| compound | symmetry | system | measured | method | volume per atom [Å3/atom] |
|---|---|---|---|---|---|
| tetragonal dichromium boride | - | - | volume = 9.67 Å³/atom (diffraction) | r2SCAN meta-GGA | 9 |
| ZrNi$_2$Si$_2$ | I4/mmm | - | volume = 13.61 Å³/atom (diffraction) | DFT (PBEsol) | 13 |
| ordered Mg$_{0.2}$Cd$_{0.8}$Se | I$\bar{4}$m2 | - | - | optB86b-vdW | 28 |
| wurtzite cadmium oxide | - | - | CdO (Fm-3m): volume = 12.95 Å³/atom (diffraction) | WC | 16 |
| ordered Si$_{0.5}$Ge$_{0.5}$O$_2$ | I$\bar{4}$ | - | - | DFT (PBEsol) | 15 |
| LaLu3O6 | Pmn21 | +2% biaxial strain in the (100) plane | - | DFT (PBEsol) | 13 |
| MgScRuCu | F$\bar{4}$3m | - | - | HSE06 hybrid DFT | 16 |
| LiCaTeI | R3m | - | - | r2SCAN meta-GGA | 40 |